Simulation summary

trigonal Sc2C (P-3m1) was studied in r2SCAN, where its net magnetic moment equals 0.0 μB/atom.
Within r2SCAN, monoclinic Tc2Si (P21/m) is found to have a bulk modulus of 268 GPa.
tetragonal Ni2KS2 (I4/mmm) was studied in r2SCAN (remark: the magnetic order is undecided), where its largest atomic moment equals 1.11 μB, its magnetisation equals 0.36 T, its size of the spin polarisation at Fermi level equals 39 % and its lead of parallel spins over the best other order equals 0.0 meV per magnetic atom.
Within r2SCAN, a (3 2 1)-oriented surface of tetragonal Al3TaZr4 (I4/mcm) is found to have a work function of 4.0 eV.
ScAlCO (R-3m) was studied in r2SCAN+rVV10, where its shear modulus equals 131 GPa and its Young's modulus equals 318 GPa.
tetragonal MnCo2Si (P4/mmm) was studied in r2SCAN, where its net magnetic moment equals 1.2 μB/atom. Measurements on MnCo2Si (L2_1 full Heusler, Fm-3m) find a saturation moment per atom of 1.268 μB (4 K, neutron diffraction).
orthorhombic InBiO4 (Cmmm) was studied in HSE06, where its calculated least direct gap equals 0.78 eV and its calculated band gap with spin-orbit coupling equals 0.83 eV.
monoclinic AlZn2CuSe4 (Cm) was studied in r2SCAN, where its shear modulus equals 29 GPa and its Young's modulus equals 77 GPa.
tetragonal InPS4 (I-4) was studied in HSE06, where its volume equals 25 Å³/atom. As measured, it has a volume of 23.87 Å³/atom (diffraction).
Within r2SCAN+rVV10, a (0001)-oriented surface of rhombohedral BiSbTe3 (R3m) is found to have a surface energy of 0.2 J/m2.
cubic CdMoZr2 (Fm-3m) (double counting: fixed, bands: pbesol, kelvin: 600) was studied in PBEsol+DMFT at 600 K with a fixed double counting, paramagnetic, where its paramagnet's gap by DMFT equals 0.0 eV, its mass enhancement by DMFT equals 1.03, its electronic heat capacity coefficient γ by DMFT, per formula unit equals 9.8 mJ/(mol K²), its lasting local moment by DMFT equals 0.11 μB and its instantaneous local moment by DMFT equals 1.691 μB.
monoclinic Ti5ZrN6 (C2/m) was studied in r2SCAN, where its formation energy equals -1.9 eV/atom.